Computed values

Formula	Symmetry	System	experiment	Theory	Remark	net spin moment [μB/atom]
PrOCl (praseodymium oxychloride)	P4/nmm	-	-	PBE	-	0.67
lithium iron manganese oxide (Li3Fe3MnO8)	R-3m	-	-	r²SCAN	-	0.80
MnZnOTe	P3m1	-	-	HSE06	-	1.25
sodium cobalt iridium oxide (NaCoIrO4)	P4122	-	-	PBE+U	-	0.34
intermetallic FeCoPdNi	Pmmm	-	Fe0.25Co0.25Ni0.25Pd0.25 (alloy, Fm-3m): saturation moment per atom 1.478 μB (magnetization isotherm at 50 K)	PBEsol	-	1.38
magnesium copper zinc oxide (MgCuZnO3)	P3m1	on the lattice of MgCdZnO3	-	PBE	-	0.15
hafnium vanadium sulfide (HfVS4)	-	free-standing 2D crystal	-	LDA	-	0.17
intermetallic Mn2Fe3Co3	Pmm2	+2.4% uniaxial strain along [100]	-	PBE	doubtful	0.36
CoBr2 (cobalt dibromide)	-	free-standing 2D crystal, -1.5% biaxial strain in its plane	-	PBEsol	-	0.98
intermetallic NiAu4	Im-3m	on the lattice of NiHg4	-	r²SCAN	-	0.10
calcite-type ferric borate	R-3c	-0.8% uniaxial strain along [0001]	-	PBEsol	not the ground state	0.91
Gd10Os3Ru3Zn4	R3	-	-	PBE+U	-	3.58
intermetallic NiFe9	P-6m2	-	Fe0.9Ni0.1 (alloy, Im-3m): saturation moment per atom 2.26 μB	LAK	-	2.53
iron nickel phosphide (FeNiP4)	P4/mmm	-	-	PBE	-	0.00
intermetallic Fe2Co3Cu3	P4mm	-	-	LDA	-	1.21
intermetallic Fe6PdNi	P4/mmm	-3% biaxial strain in the (001) plane	-	optB88-vdW	-	2.04